Simulation summary

Q: What does rev-vdW-DF2 give for CuBiH4 (Cmmm)?
A: The formation energy per atom is 0.51 eV per atom.

Q: What does MACE-MPA-0 (machine-learned potential) give for fcc Tc?
A: The longitudinal sound velocity v_l (polycrystalline) is 5.847 km s⁻¹, the transverse sound velocity v_t of the polycrystalline aggregate is 2.704 km s⁻¹ and the elastic-constant Debye temperature T_D is 370.3 K.
As measured, Tc (P63/mmc) has a Debye temperature of 454 K (compiled low-temperature limit). As measured, Tc (hcp, P63/mmc) has a longitudinal speed of sound of 6220 m/s (polycrystal, 298 K) and a transverse speed of sound of 3270 m/s (polycrystal, 298 K).

Q: What does r²SCAN give for Na2AgI3 (P-3m1) (+1.6% biaxial strain in the (0001) plane) (remark: without LO-TO splitting)?
A: The highest optical phonon frequency at Γ is 171 cm^-1.

Task: estimate the PET-MAD-S 1.6 (machine-learned potential) result for HfO₆Sn₂Ti (Amm2) (-1.2% uniaxial strain parallel to [001]).
Answer: E_strained − E_unstrained 0.674 meV/atom and uniaxial tensile stress (negative in compression) -1.318 GPa

Q: What does GGA-PBE give for CLi (Immm) (+3% equibiaxial strain in (010))?
A: The volume per atom is 12.6 Å³ per atom.
Measurements on unstrained CLi (Immm) find a volume of 11.99 Å³/atom (diffraction).

Task: estimate the GGA-PBE result for Mn2Fe2PtNi5 (P4mm).
Answer: cell parameter a 2.655 Å, cell parameter along the c axis 17.31 Å, density 9.665 g/cc, mean distance to the closest neighbouring atom 2.532 Å, minimum distance from Pt to its nearest neighbors 2.655 Å and maximum first-shell bond length around platinum 2.667 Å

Task: estimate the GGA-PBE result for ScVC2 (R-3m).
Answer: volume per atom 10.5 Å³ per atom

Task: estimate the WC result for CsCu₃S₂ (P3̄m1).
Answer: reciprocal of the direction-averaged inverse hole effective mass 0.731 m_e

Task: estimate the r²SCAN result for Cu₂GaInO₄ (P3̄m1).
Answer: electron effective mass 0.47 m_e

Q: What does PBE+D3(BJ) give for ZrTiSn2Te8 (P2/m)?
A: The cell parameter a is 7.300 Å, the b is 3.859 Å, the cell parameter along the c axis is 12.50 Å, the density is 6.592 g/cc, the mean distance to the closest neighbouring atom is 2.843 Å and the cell angle beta (conventional cell) is 92.07 °.

Task: estimate the GGA-PBE result for AlLiO₆Ti₂ (P4/mmm) (remark: doubtful).
Answer: reciprocal of the direction-averaged inverse hole effective mass 1.697 m_e

Task: estimate the GGA-PBEsol result for beta-Ge₃N₄ (P6₃/m).
Answer: formation energy per atom -0.24 eV per atom
Experimentally, Ge3N4 (phase not stated) has a formation enthalpy of -0.0967 eV/atom (298 K).

Task: estimate the GGA-PBEsol result for Ag₂W₃ (Fmmm) (-1.2% equibiaxial strain in (100)).
Answer: cell parameter a 3.206 Å, b 4.390 Å, cell parameter along the c axis 22.57 Å, density 16.04 g/cc, mean distance to the closest neighbouring atom 2.714 Å and minimum distance from Ag to its nearest neighbors 2.718 Å

Task: estimate the GGA-PBE result for a sheet of Se₂Sn (with the lattice vectors of SnS₂).
Answer: lowest zone-centre optic mode frequency (negative when imaginary) 108.7 cm^-1

Q: What does DFT-LDA give for HfN₃RuZr (P2₁/m) (remark: doubtful: it includes the strain energy of another functional's geometry)?
A: The formation energy per atom is -1.39 eV per atom.

Q: What does DFT-LDA give for PtS₂Se₂Ta (C2/m)?
A: The calculated E_g is 0.00 eV.

Q: What does GGA-PBE give for Ca₃H₃P (Pm3̄m) (with the lattice vectors of Ca₃PF₃)?
A: The calculated lowest direct bandgap is 2.594 eV.

Q: What does GGA-PBE give for Mn3Sn (P63/mmc) (-1% biaxial strain in the (0001) plane)?
A: The net spin moment is 1.29 Bohr magnetons per atom.

Task: estimate the MACE-MPA-0 (machine-learned potential) result for CrGa₄ (Immm) (remark: not the ground state; without LO-TO splitting).
Answer: highest optical phonon frequency at Γ 241 cm^-1

Task: estimate the DFT-LDA result for C₂In₂KTl (P6̄m2).
Answer: calculated E_g 0.00 eV

Task: estimate the PET-OMat-S (machine-learned potential) result for AlGa₂In₃N₆ (P3m1) (+1.5% uniaxial strain parallel to [112̄0]).
Answer: volume per atom 13.8 Å³ per atom

Task: estimate the PET-OMat-S+D3(BJ) (machine-learned potential) result for ordered ZnSe₀.₅Te₀.₅ (Pm) (-2.25% biaxial (001) strain at constant perpendicular cell length).
Answer: E_strained − E_unstrained 10.97 meV/atom and average in-plane stress (tensile positive) -3.265 GPa

Q: What does PBE+rVV10L give for Ag₂AuSn (P3m1) (remark: doubtful: it includes the strain energy of another functional's geometry)?
A: The formation energy per atom is 0.06 eV per atom.

Q: What does DFT-LDA give for CdSnO3 (C2/m) (-0.8% biaxial strain in the (100) plane)?
A: The electron effective mass is 0.18 m_e.

Q: What does MS2 give for ordered Cs₀.₅Li₀.₅Au (P4/mmm) (at 2 gigapascals)?
A: The calculated E_g is 0.00 eV.

Task: estimate the optB86b-vdW result for a sheet of FeMnP₂S₆.
Answer: calculated E_g 0.00 eV

Q: What does r²SCAN give for Ca₂O₆SbTa (I4/m)?
A: The calculated E_g is 1.90 eV.

Q: What does PET-OMat-S (machine-learned potential) give for Y2RuFeSi2 (P-4m2)?
A: The K_0 is 92 GPa.

Q: What does PBE+D3(BJ) give for α-OSn (+3.6% biaxial (001) strain at constant perpendicular cell length)?
A: The mean distance to the closest neighbouring atom is 2.279 Å, the minimum distance from O to its nearest neighbors is 2.279 Å and the maximum first-shell bond length around oxygen is 2.279 Å.

Task: estimate the GGA-PBE result for zinc-blende ZnS (F-43m).
Answer: relative permittivity ε_r (electronic contribution, averaged over directions) 5.948, long-wavelength index of refraction (isotropic average) 2.439 and n_e − n_o 0.000
As measured, it has an electronic permittivity of 5.1 (cubic, 298 K) and a refractive index of 2.3 (cubic, at 1060 nm, 298 K). As measured, ZnS (wurtzite, P63mc) has a size of the birefringence of 0.02.

Task: estimate the rev-vdW-DF2 result for MoTe₄Ti (P2/m).
Answer: volume per atom 25.5 Å³ per atom

Q: What does GGA-PBEsol give for antifluorite Mg₂Sn (Fm3̄m)?
A: The K_0 is 44 GPa.
In the lab, it shows a bulk modulus of 41.3 GPa (single crystal, from measured single-crystal elastic constants).